When trigonal Ga2HfTe4 (space group P-3m1, trigonal) is calculated with r²SCAN, the magnetic moment per atom is 0.00 μ_B/atom. When monoclinic N2IO6Br (space group C2, monoclinic) is calculated with r2SCAN+D4, the volume per atom is 18.8 Å³/atom. When tetragonal LiTiF4 (space group I41md, tetragonal) is calculated with r2SCAN+rVV10, the formation energy from the elements is -3.51 eV atom⁻¹. When Cs3VCl6 (space group P21/c) is calculated with PBE, the magnetic moment per atom is 0.00 μ_B/atom. When orthorhombic Gd2OSe2 (space group Pnma, orthorhombic) is calculated with r²SCAN, the formation energy from the elements is -2.74 eV atom⁻¹. We ran r²SCAN on trigonal Er2Mg3Sb4 (space group P-3m1, trigonal) and found that its formation energy from the elements is -0.82 eV atom⁻¹. We ran PBE on monoclinic Ti4W3Os5Si6 (space group C2, monoclinic) and found that its density ρ is 11.85 g cm⁻³, its E_compound − E_competing phases is 44 meV atom⁻¹, its cohesive energy is 6.98 eV atom⁻¹ and its total density of states (TDOS) at E_F is 0.44 per eV per atom. We ran r2SCAN+U on KCoPO4·H2O (space group Pc) and found that its volume per atom is 11.0 Å³/atom. When hexagonal Li2AuBi (space group P63/mmc, hexagonal) is calculated with r²SCAN, the total density of states (TDOS) at E_F is 0.07 per eV per atom. When orthorhombic La6Y3Ni (space group Cmcm, orthorhombic) is calculated with PBE, the density ρ is 5.86 g cm⁻³, the E_compound − E_competing phases is 29 meV atom⁻¹, the cohesive energy is 4.34 eV atom⁻¹ and the total density of states (TDOS) at E_F is 1.70 per eV per atom. When orthorhombic K3Fe5F15 (space group Pbam, orthorhombic) is calculated with r2SCAN+U+rVV10, the formation energy from the elements is -2.75 eV atom⁻¹. We ran HSE06 on hexagonal Rb2HfS3 (space group P63/mcm, hexagonal) and found that its theoretical minimum vertical gap between the valence and conduction bands is 2.05 eV. When Nb5MoN3 (space group Cm) is calculated with r²SCAN, the shear modulus G is 132.2 GPa and the tensile modulus is 342 GPa. When monoclinic Sr2LaTaO6 (space group P21/c, monoclinic) is calculated with r²SCAN, the formation energy from the elements is -3.37 eV atom⁻¹. Experiment gives SrSi2 (P4132) a band gap of 0.04 eV (infrared optical conductivity). When SrSi2 (space group P-3m1) is calculated with PBE, the theoretical energy band gap is 0.00 eV. Experimentally, Mn2GeS4 (Pnma) has a volume of 20.55 Å³/atom (diffraction). We ran r²SCAN on Mn2GeS4 (space group Pnma) and found that its volume per atom is 20.2 Å³/atom. Experiment gives MgCl2 (P-3m1) a volume of 22.68 Å³/atom (diffraction). We ran PBE on MgCl2 (space group R-3m) (no spin) and found that its volume per atom is 26.5 Å³/atom. When SnF2 (C2/c) is measured, the cohesive energy is 3.81 eV per atom (heats of formation). When SnF2 (monoclinic, C2/c) is measured, the density is 4.87 g/cm³ (293 K). We ran PBE on tetragonal SnF2 (tin(II) fluoride) (space group P41212, tetragonal) and found that its density ρ is 4.33 g cm⁻³, its E_compound − E_competing phases is -51 meV atom⁻¹ and its cohesive energy is 4.10 eV atom⁻¹. As measured, CuNbO3 (C2/m) has a volume of 13.54 Å³/atom (diffraction). We ran PBE on CuNbO3 (space group C2/m) and found that its volume per atom is 14.5 Å³/atom. We ran r2SCAN with spin-orbit coupling on AgPbSF (space group P4bm) and found that its r2SCAN spin splitting at the valence band maximum is 13 meV, its spin splitting at the bottom of the conduction band with the r2SCAN meta-GGA is 75 meV, its r²SCAN conduction-band-edge Rashba constant is 0.66 eV Å, its r²SCAN single-axis weight of the spin polarisation at the bottom of the conduction band is 50 % and its overall proportion of CBM spin polarization along one axis from r2SCAN is 50 %. When orthorhombic LuRuB2 (space group Pnma, orthorhombic) is calculated with PBE, the density ρ is 10.30 g cm⁻³, the E_compound − E_competing phases is -15 meV atom⁻¹, the cohesive energy is 6.50 eV atom⁻¹ and the total density of states (TDOS) at E_F is 0.64 per eV per atom. When orthorhombic ScMnCo4 (space group Cmmm, orthorhombic) is calculated with r²SCAN, the formation energy from the elements is -0.12 eV atom⁻¹. When tetragonal Ca2FeO3Cl (space group P4/nmm, tetragonal) is calculated with PBE, the formation energy from the elements is -2.27 eV atom⁻¹. We ran r²SCAN on tetragonal Nb2Ir2GaAs (space group P-4m2, tetragonal) and found that its density ρ is 11.03 g cm⁻³ and its cohesive energy is 6.17 eV atom⁻¹.